Simulation summary

According to r2SCAN+rVV10, Cr<sub>2</sub>Ga<sub>2</sub>Se<sub>5</sub> [P-3m1, no. 164] has a lowest optical phonon at the zone centre (negative if imaginary) of 30.23 cm⁻¹.
At the r2SCAN+D3(BJ) level, NbPt<sub>4</sub>Se<sub>8</sub>Te<sub>2</sub> [P3m1, no. 156] (at 0.5 GPa) shows a lattice constant a of 3.732 Å, a lattice constant c of 27.45 Å, a density of 8.829 g/cm³, a mean distance to the nearest neighbour of 2.558 Å, a shortest distance from Pt to its first shell of neighbours of 2.508 Å and a longest distance from Pt to its first shell of neighbours of 2.617 Å.
According to r²SCAN, ordered Sc<sub>2</sub>Te<sub>0.5</sub>Se<sub>2.5</sub> [C2, no. 5] (remark: doubtful) has a mean electron mass of 1.24 electron masses.
At the r2SCAN+D3(BJ) level, SbAs<sub>5</sub>S<sub>3</sub>Se<sub>6</sub> [Cm, no. 8] (+3% uniaxial strain along [100], other dimensions held) shows a hole mass (harmonic mean over directions) of 0.393 m_e, an energy relative to the unstrained cell of 0.600 meV/atom and a uniaxial stress, positive in tension of 0.535 GPa.
According to B1WC, Cu2CdGeTe4 [I-42m] (+2% uniaxial strain along [001]) has a computed smallest direct gap of 0.617 eV.
At the r²SCAN level, CaFeSi<sub>2</sub>O<sub>6</sub> [C2/c, no. 15] (spins ferromagnetic) shows an energy of formation of -2.83 eV per atom. In experiments on CaFeSi2O6 (hedenbergite, C2/c), the formation enthalpy is -2839.9 kJ/mol (298 K).
At the DD-r2SCANH level, AgScSe2 [P3m1] shows a computed smallest direct gap of 2.437 eV.
At the HSEsol level, Co<sub>4</sub>InNi [P-6m2, no. 187] (remark: doubtful) shows a volume of 13.3 Å³ per atom.
According to r²SCAN, InAl<sub>2</sub>B<sub>2</sub>Sb<sub>4</sub>As [Imm2, no. 44] has a computed smallest direct gap of 0.718 eV.
At the GGA-PBEsol level, Fe<sub>2</sub>InO [I4<sub>1</sub>/amd, no. 141] (remark: not the ground state) shows a density of states within about 0.2 eV of the Fermi level of 1.113 states/eV per atom and a largest spin moment on one atom of 2.122 μB.
At the rVV10 level, C<sub>6</sub>H<sub>4</sub>N<sub>2</sub>Se [P2<sub>1</sub>/c, no. 14] (at 6 GPa) shows a volume of 9.6 Å³ per atom. In experiments on C6H4N2Se (P21/c) at ambient pressure, the volume is 12.63 Å³/atom (291 K, diffraction).
According to DFT-LDA, Co4PdRu3 [P-6m2] (remark: not the ground state; doubtful: it includes the strain energy of another functional's geometry) has an energy of formation of 0.19 eV per atom.
According to DFT-LDA, V<sub>2</sub>WAl [P4<sub>2</sub>/mmc, no. 131] has a computed band gap of 0.00 eV.
At the MACE-MPA-0 (machine-learned potential) level, VWHf<sub>2</sub>C<sub>4</sub> [R-3m, no. 166] shows an energy of formation of -0.58 eV per atom.
At the r²SCAN level, Hf<sub>5</sub>C<sub>4</sub>O [R-3m, no. 166] shows a density of 12.79 g/cm³, a mean distance to the nearest neighbour of 2.271 Å, a lattice constant a of 3.282 Å, a lattice constant c of 39.93 Å and a mean distance from the Hf site to its 6 nearest neighbours of 2.317 Å.
At the optB86b-vdW level, MnBeZn<sub>2</sub>S<sub>4</sub> [I-42m, no. 121] (on the lattice of MgBeZn2S4) shows a net moment of 0.62 μB per atom.
At the r2SCAN+D3(BJ) level, C<sub>10</sub>H<sub>10</sub>Au<sub>2</sub>Cl<sub>2</sub>N<sub>2</sub>Se<sub>2</sub> [P-1, no. 2] shows a volume of 13.5 Å³ per atom.
According to GGA-PBEsol, PrCuO<sub>3</sub> [R-3c, no. 167] has a lattice constant a of 5.485 Å, a lattice constant c of 12.73 Å, a density of 7.585 g/cm³ and a mean distance to the nearest neighbour of 2.025 Å.
According to rev-vdW-DF2, Ge2Zn2SeTe3 [P3m1] has a computed band gap of 0.00 eV.
According to SG4, BaSrAl4O8 [P-31m] has an elastic Debye temperature of 489.1 K.
According to vdW-DF, Fe<sub>2</sub>Pd<sub>3</sub>Ni<sub>3</sub> [Pmmm, no. 47] (-1% biaxial strain in the (001) plane) has a net moment of 1.14 μB per atom.
At the GGA-PBEsol level, CsLaS<sub>2</sub> [R-3m, no. 166] (+1.6% biaxial strain in the (11-20) plane) (remark: without LO-TO splitting) shows a top optical phonon of 235 cm⁻¹.
According to r2SCAN+D3(BJ), BiSb3S2Se2Te2 [Pm] (-3.6% uniaxial strain along [100], other dimensions held) has an energy relative to the unstrained cell of 9.624 meV/atom and a uniaxial stress, positive in tension of -2.997 GPa.
At the r²SCAN level, Li<sub>2</sub>TaO<sub>3</sub> [C2/m, no. 12] (Immm order) shows a lattice constant a of 4.920 Å, a lattice constant b of 9.549 Å, a lattice constant c of 4.919 Å, a density of 7.375 g/cm³ and a mean distance to the nearest neighbour of 2.011 Å.